At the r2SCAN+D3(BJ) level, HfSSe3Sn [No. 156] (+2% biaxial (0001) strain at constant perpendicular cell length) shows a hole mass (harmonic mean over directions) of 0.315 m_e, an energy relative to the unstrained cell of 8.961 meV/atom and a mean in-plane stress, positive in tension of 2.836 GPa.
According to PBE+D3(BJ), As3Ga4P [No. 8] has a hole mass (harmonic mean over directions) of 0.108 m_e.
At the DFT (PBE) level, Mg2O4Si [No. 227] (+1.8% shear deformation between [001] and [110]) (remark: doubtful) shows a hole mass (harmonic mean over directions) of 2.521 m_e.
At the r2SCAN+rVV10 level, Mo3Se8W [No. 25] (-0.75% isotropic strain within the (010) plane) shows a hole mass (harmonic mean over directions) of 0.894 m_e.
According to DFT (PBE), TiO2 [P6222] (remark: doubtful) has a hole mass (harmonic mean over directions) of 1.657 m_e. Measurements on TiO2 (anatase, I41/amd) find a hole mass of 0.8 m_e.
According to rev-vdW-DF2, Ge2Sc2Te5 [No. 164] (+1% axial strain along [11-20] at fixed cross-section) (remark: doubtful) has a hole mass (harmonic mean over directions) of 0.657 m_e.
At the PBE+D3(BJ) level, MgO3Zn2 [No. 36] (remark: doubtful) shows a hole mass (harmonic mean over directions) of 0.778 m_e.
At the DFT (PBEsol) level, As2AuK5 [No. 194] (+0.8% isotropic strain within the (10-10) plane) (remark: doubtful) shows a hole mass (harmonic mean over directions) of 2.343 m_e.
According to mBJ, CdS2Zn [No. 156] (-1.2% isotropic strain within the (10-10) plane) has a hole mass (harmonic mean over directions) of 0.842 m_e.
According to DFT (PBEsol), O5TaV [No. 11] has a hole mass (harmonic mean over directions) of 2.535 m_e.
At the DFT (PBEsol) level, CdGa2S4 [No. 66] (remark: doubtful) shows a hole mass (harmonic mean over directions) of 0.966 m_e. In the lab, CdGa2S4 (I-4) shows a hole mass of 0.59 m_e (single crystal, 10 K, analysis of measured exciton spectra).
At the DFT (r2SCAN) level, LaTiNO2 [Pmma] shows a hole mass (harmonic mean over directions) of 0.497 m_e.